Simulation summary

When the (010) surface of Mn3ReO6 (space group P21/c) (5.2 Å film) is calculated with HSE06 (remark: not the ground state), the calculated energy gap is 1.5 eV. We ran PBEsol on monoclinic In₂Al₃P₅ (space group No. 5) and found that its calculated energy gap is 1.6 eV. We ran HSE06 on the triclinic ScAu₈Ga₂ (010) surface (space group No. 2) (9.8 Å film) and found that its calculated energy gap is 0.0 eV. When the (11-20) surface of Y2PTe (space group P63/mmc) (10.1 Å film) is calculated with MS-B86bl, the calculated energy gap is 0.0 eV. When the L21 TaCo₂Al (110) surface (8.3 Å film) is calculated with HSE06, the calculated energy gap is 0.0 eV. We ran HSE06 on a (101) film of Au2SiTe4 (about 10 Å thick (on the ordered crystal's own axes), with Se for the outermost Te) and found that its calculated energy gap is 0.0 eV. We ran HISS on trigonal Ta₃Cu₂Al₃ (space group No. 156) and found that its calculated energy gap is 0.0 eV. When a two-dimensional crystal of ε-InSe (3 layers) is calculated with HSE06@PBE, the calculated energy gap is 1.4 eV. In the lab, InSe (P-6m2) shows an optical gap of 1.9 eV (film, 2 layers, 300 K, photoluminescence). When the hexagonal Mg₂Ni₃P (101̄0) surface (space group No. 194) (12.7 Å film) is calculated with r2SCAN, the calculated energy gap is 0.0 eV. We ran HSE06 on orthorhombic CsPS₃ (space group No. 71) and found that its calculated energy gap is 3.1 eV. When the χ-Fe₅C₂ (001) surface (9.7 Å film) is calculated with PBEsol+DMFT, the calculated energy gap is 0.0 eV. When monoclinic Pb₈Cd₂Te₃SSe₆ (space group No. 6) is calculated with HSE06, the calculated energy gap is 0.9 eV. When a (101̄1)-oriented film of AlP₃ (about 10 Å thick, with In for the outermost Al) is calculated with HISS, the calculated energy gap is 0.9 eV. We ran PBEsol on the hexagonal Mo₂CSi (112̄0) surface (space group No. 187) (4.4 Å film) and found that its calculated energy gap is 0.0 eV. We ran PBEsol+D3 on monoclinic KCdFBrCl (space group No. 6) and found that its calculated energy gap is 3.4 eV. When CsKRb2Ca4As4 (space group I4mm) is calculated with HSE06, the calculated energy gap is 2.0 eV. When HfTiSn (space group P-62m) is calculated with r2SCAN, the calculated energy gap is 0.0 eV. We ran HSE06 on the tetragonal Ca₃Ga₂O₆ (101) surface (space group No. 139) (3.7 Å film) and found that its calculated energy gap is 3.7 eV. We ran PBEsol on the orthorhombic BaMgF₄ (010) surface (space group No. 63) (7.2 Å film) and found that its calculated energy gap is 6.7 eV. As measured, bulk BaMgF4 (Cmc21) has an optical gap of 9.5 eV (absorption onset from transmission and excitation spectra). When trigonal Li₂UN₂ (space group No. 164) is calculated with PBEsol, the calculated energy gap is 0.0 eV. We ran TASK on the Heusler ScCu₂Ga (110) surface (10.8 Å film) and found that its calculated energy gap is 0.0 eV. When a (110)-oriented film of Sc₃AuAl₂ (about 10 Å thick, with In for the outermost Al) is calculated with HSE06, the calculated energy gap is 0.0 eV. We ran HSE06 on tetragonal TiVZn₄ (space group No. 123) and found that its calculated energy gap is 0.0 eV. We ran HSE06 on a sheet of Bi2Sb2Ga2Te9 (space group C2/m) (1 layer) and found that its calculated energy gap is 0.7 eV. We ran HSE06 on the (010) surface of Nb3B4 (space group Immm) (4.9 Å film) and found that its calculated energy gap is 0.0 eV. In experiments on bulk Nb3B4 (Immm), the band gap is 0 eV (metallic, no gap). We ran LDA on the tetragonal Y₄HfN₅ (110) surface (space group No. 87) (21.3 Å film) and found that its calculated energy gap is 0.0 eV. We ran r2SCAN+D3(BJ) on monoclinic CsTiTe₂ (space group No. 15) and found that its calculated energy gap is 0.9 eV. When monoclinic MgHgZnCdS₄ (space group No. 6) is calculated with r2SCAN-L, the calculated energy gap is 1.1 eV. When a sheet of GeI2 (space group P63mc) (2 layers) is calculated with HSE06, the calculated energy gap is 2.7 eV. Experimentally, bulk GeI2 (P-3m1) has a band gap of 2.59 eV (optical measurement). We ran HSE06 on the orthorhombic MnFe₄ (001) surface (space group No. 69) (9.9 Å film) and found that its calculated energy gap is 0.0 eV. We ran HSE06 on the cubic TiMo₃ (110) surface (space group No. 225) (8.8 Å film) and found that its calculated energy gap is 0.0 eV. We ran LDA on tetragonal Rb₂TeCl₆ (space group No. 87) and found that its calculated energy gap is 2.6 eV. In the lab, Rb2TeCl6 (Fm-3m) shows an optical gap of 2.38 eV (300 K, diffuse reflectance).